DFT results

According to r2SCAN+rVV10, Na2SrSbH (I4/mcm) has a mean atomic volume of 23.9 Å3/atom.

According to r2SCAN, neodymium oxide (Nd₂O₃) (P-3m1, no. 164) has an E_form of -3.61 eV atom⁻¹. In experiments on Nd2O3 (P-3m1), the formation enthalpy is -1808 kJ/mol, or -3.748 eV/atom (powder, 298 K, solution calorimetry).

According to r2SCAN, Rb₂SbSiF₉ (R3m, no. 160) has a mean atomic volume of 15.4 Å3/atom.

According to r2SCAN, Ba₃Al₄Ge₄ (Immm, no. 71) has an E_form of -0.32 eV atom⁻¹.

At the r2SCAN level, LiIn(TeO₃)₂ (P3, no. 143) shows an E_form of -1.45 eV atom⁻¹.

According to Boltzmann equation in PET-MAD, on a structure that the potential relaxed and DFT didn't, PtZrSe₄ (P-3m1, no. 164) (temperature: 300) has a wave-like tunneling fraction of κ_L at 300 K from the Boltzmann transport equation with a machine learning potential of 0.0 %, a MLIP-BTE ratio of four-phonon to total scattering for heat-conducting modes at T = 300 K of 6 % and a phonon mean free path at 50% cumulative lattice thermal conductivity at 300 K (BTE, machine-learning potential) of 80.3 nm.

At the r2SCAN+rVV10 level, NbPS (Immm, no. 71) shows a crystal density of 5.32 g/cm³, an energy above the convex hull of competing phases of 31 meV per atom, a cohesion energy of 5.46 eV atom⁻¹ and an electronic density of states at the Fermi level N(E_F) of 0.48 per eV per atom. When it is measured, the density is 5.29 g/cm³ (powder).

According to r2SCAN+rVV10, NaBaAu₂Sb₂ (P-3m1, no. 164) has an E_form of -0.69 eV atom⁻¹.

At the r2SCAN level, Cs₂W₃O₉(TeO₃) (P6₃, no. 173) shows an e_33,max of 0.89 C/m2, a piezoelectric charge coefficient d_33 along the direction of its maximum of 23.2 pC/N, a highest longitudinal piezoelectric g constant of 207.4 mV m/N, a largest shear piezoelectric strain constant of 34.0 pC/N, a hydrostatic piezoelectric charge coefficient of 15.0 pC/N and a max. k_t² of 15.4 %.

At the r2SCAN+rVV10 level, chalcopyrite silver aluminum telluride shows an E_form of -0.40 eV atom⁻¹.

According to PBE, CaOs₂Si₂ (I4/mmm, no. 139) has a crystal density of 9.20 g/cm³, an energy above the convex hull of competing phases of -150 meV per atom, a cohesion energy of 6.08 eV atom⁻¹ and an electronic density of states at the Fermi level N(E_F) of 0.49 per eV per atom.

According to r2SCAN, CaPt₃As (I4mm, no. 107) has a mean atomic volume of 18.4 Å3/atom.

At the r2SCAN level, β-lithium orthotantalate (C2/c, no. 15) shows an optical permittivity ε_opt of 3.57, a lowest optical phonon frequency at Γ of 100 cm⁻¹ and a wavenumber of the highest vibrational mode at the Brillouin zone center with TO–LO splitting of 831 cm⁻¹.

According to r2SCAN, averaged at 300 K, layered perovskite K₂SrTa₂O₇ has a direction-averaged hole mass of 3.90 mₑ.

According to r2SCAN+rVV10, for one domain at 0 K, wurtzite magnesium telluride has an absolute c-axis piezoelectric strain coefficient d_33 of 7.3 pC/N.

At the Boltzmann equation in PET-MAD, on a structure that the potential relaxed and DFT didn't level, Sr₄CdSe₅ (I4, no. 79) (temperature: 300) shows an average lattice thermal conductivity at 300 K from the Boltzmann transport equation with a machine-learned potential of 1.73 W m⁻¹ K⁻¹, a largest eigenvalue of the κ_l tensor at 300 K (MLIP + BTE) of 1.77 W m⁻¹ K⁻¹, a LTC in the most thermally resistive direction at 300 K from the phonon Boltzmann equation with MLIP force constants of 1.65 W m⁻¹ K⁻¹, a max-to-min anisotropy ratio of the phonon thermal conductivity at 300 K from BTE calculations with a machine-learned force field of 1.08, an average isotopically pure lattice thermal conductivity at 300 K (BTE, machine-learning potential) of 1.75 W m⁻¹ K⁻¹ and an avg. phonon linewidth/frequency (300 K, BTE, ML potential) of 4.2 %.